| Crystal | Space group | System | Theory | Remark | Result | experimental value |
|---|---|---|---|---|---|---|
| Sr6SnSiO2 | P4/mmm | - | r2SCAN meta-GGA | - | formation enthalpy -1.60 eV atom⁻¹ | - |
| Nb-W-Al compound NbW₆Al | P4/mmm | - | HSE06 hybrid DFT | doubtful: it includes the strain energy of another functional's geometry | formation enthalpy 0.07 eV atom⁻¹ | - |
| Cs2H2Te | C2/c | +2% biaxial strain in the (010) plane | HSE06 hybrid DFT | - | volume per atom 36.5 Å3/atom | - |
| C3H20N4O10 | Fmm2 | at 1 GPa | HSE06+D3(BJ) | - | calculated minimum vertical band gap 6.761 eV | - |
| Mg-Ti-Ag compound MgTiAg₄ | Cmmm | -0.75% axial strain in the [100] direction | r2SCAN meta-GGA | - | maximum distance from Ag to its first-shell neighbors 2.997 angstrom; average Poisson strain 0.167 % | - |
| Pt-Co compound PtCo₅ | P-62m | - | r2SCAN+rVV10 | - | formation enthalpy -0.05 eV atom⁻¹ | - |
| copper niobium vanadium oxide Cu₂NbVO₆ | R3 | -1.5% axial strain in the [0001] direction | r2SCAN meta-GGA | - | volume per atom 10.5 Å3/atom | - |
| EuAuZn2Ge | I4mm | - | r2SCAN meta-GGA | - | Debye temperature Θ_D from the average sound velocity 243.6 K | - |
| α-Cr | - | - | r2SCAN-L | - | electronic density of states near the Fermi level (within about 0.2 eV) 0.683 states/eV per atom; ⟨v_F⟩ 5.308 10⁵ m/s | - |
| Ni-Cd compound Ni₇Cd | Fm-3m | - | DFT (PBEsol) | - | net magnetization 0.40 μB/atom | - |
| ZrNiGe | Pnma | +3% uniaxial strain along [100] | r2SCAN meta-GGA | - | electronic density of states near the Fermi level (within about 0.4 eV) 0.417 states/eV per atom; ΔE vs. the undeformed cell 8.721 meV per atom; uniaxial stress (+ tensile, − compressive) 6.037 GPa | - |
| cobalt copper oxide CoCu₂O₃ | Cmmm | - | BLYP | not the ground state | electronic density of states near the Fermi level (within about 0.2 eV) 0.612 states/eV per atom; spin polarization ratio near the Fermi energy -16.19 %; largest local spin magnetic moment μ_spin 2.491 μB | - |
| C₂H₃As | Cmc2₁ | - | HSE06+D3 | - | density 1.857 g/cm3; average nearest-neighbor distance 1.247 angstrom; cell length a 6.626 angstrom; unit cell dimension b 5.858 angstrom; lattice parameter c 9.398 angstrom; mean distance between the As site and its first-shell neighbors 1.654 angstrom | - |
| IrOBr | Pmmn | - | r2SCAN+D3(BJ) | - | density 8.853 g/cm3; average nearest-neighbor distance 2.183 angstrom; cell length a 3.425 angstrom; unit cell dimension b 4.035 angstrom; lattice parameter c 7.821 angstrom; mean bond length between the O site and its 4 nearest neighbours 2.117 angstrom | - |
| Y4SiGeTe2 | Cmmm | - | DFT (PBEsol) | - | formation enthalpy -1.13 eV atom⁻¹ | - |
| Ag₄SiCS₆ | Pm | - | r2SCAN meta-GGA | - | formation enthalpy -0.14 eV atom⁻¹ | - |
| Au8Ag | I4/mmm | +0.5% uniaxial strain along [110] | DFT (PBEsol) | - | volume per atom 17.1 Å3/atom | - |
| Cr-Cu compound CrCu₃ | Pmmn | - | MS0 | - | electronic density of states near the Fermi level (within about 0.2 eV) 0.438 states/eV per atom; largest local spin magnetic moment μ_spin 3.520 μB | - |
| Co-Pt-Ru-Al compound CoPtRu₂Al₄ | P4mm | fixed CoPtNi₂Al₄ cell | r2SCAN meta-GGA | - | electronic density of states near the Fermi level (within about 0.2 eV) 0.427 states/eV per atom | - |
| Ir-Fe-Pt compound Ir₃Fe₃Pt | Cmcm | - | TM | - | net magnetization 0.00 μB/atom | - |
| calcium chromium bromide CaCrBr₆ | R-3 | - | r2SCAN meta-GGA | - | second-order elastic constant C13 18.15 GPa; second-order elastic constant C33 41.41 GPa; second-order elastic constant C44 12.76 GPa; ν_VRH 0.303; longitudinal sound speed in the polycrystalline material 3.118 km/s; S-wave velocity of the polycrystalline material 1.656 km/s | - |
| Hg2SSe | P3m1 | - | DFT-LDA | - | calculated band gap E_g 0.00 eV | - |
| Co-Pd compound Co₃Pd | Pmmn | fixed Co₃Ni cell | HSE06 hybrid DFT | - | net magnetization 1.49 μB/atom | - |
| C₄SO₇ | R3 | - | DFT (PBEsol) | - | volume per atom 11.6 Å3/atom | - |
| Rh-Ag-Cu-Al compound Rh₃AgCu₂Al₂ | Pmmm | +0.8% axial strain in the [010] direction | HSE06 hybrid DFT | - | calculated band gap E_g 0.00 eV | - |
| V-Fe-Rh-Pt compound VFeRhPt | Pmmm | 3 GPa | LAK | doubtful | net magnetization 0.43 μB/atom | - |
| U-Ir-In compound U₂Ir₂In | P4/mbm | - | DFT (PBEsol) | - | formation enthalpy -0.34 eV atom⁻¹ | - |
| yttrium nitride Y₂N₃ | P-3m1 | - | DFT (PBEsol) | - | calculated band gap E_g 0.00 eV | - |
| GaB2As3 | P63mc | - | HSE06 hybrid DFT | - | calculated minimum vertical band gap 0.928 eV | - |
| Ta7Mo | I4/mmm | - | r2SCAN meta-GGA | - | cell length a 4.648 angstrom; lattice parameter c 13.14 angstrom; density 15.94 g/cm3; average nearest-neighbor distance 2.830 angstrom; shortest Ta nearest-neighbour distance 2.824 angstrom; maximum distance from Ta to its first-shell neighbors 3.360 angstrom | - |
| CrRuFe2P4 | Pm | - | LAK | - | electronic density of states near the Fermi level (within about 0.2 eV) 0.288 states/eV per atom; spin polarization ratio near the Fermi energy -32.10 %; largest local spin magnetic moment μ_spin 1.609 μB | - |
| tantalum telluride TaTe₂ | Fmm2 | - | rVV10 | - | volume per atom 28.5 Å3/atom | TaTe2 (C2/m): volume = 26.32 Å³/atom (diffraction) |